Calculated properties

Compound	Space group	Theory	Remark	Pugh's ratio B/G	Longitudinal elastic wave velocity (v$_l$) [km/s]	v$_t$ [km/s]	Average acoustic velocity [km/s]	Debye temperature T$_D$ [K]	Minimum lattice contribution to the thermal conductivity [W/mK]	experiment
IrTe2	Pa-3	DFT (r2SCAN)	metallic, and in good metals electrons carry most of the heat	1.97	4.33	2.38	2.65	278	0.63	IrTe2 (C2/m): Debye temperature = 240 K (polycrystal, calorimetric, low-temperature specific heat)
CaVF5	C2/c	r2SCAN+U	-	2.46	6.42	3.30	3.69	451	1.2	-
BaMgSiS$_4$	#11	DFT (r2SCAN)	-	1.77	4.49	2.55	2.83	293	0.64	-
Y$_2$In$_3$Sn$_3$	#47	DFT (r2SCAN)	metallic, and in good metals electrons carry most of the heat	3.23	3.49	1.63	1.84	186	0.44	-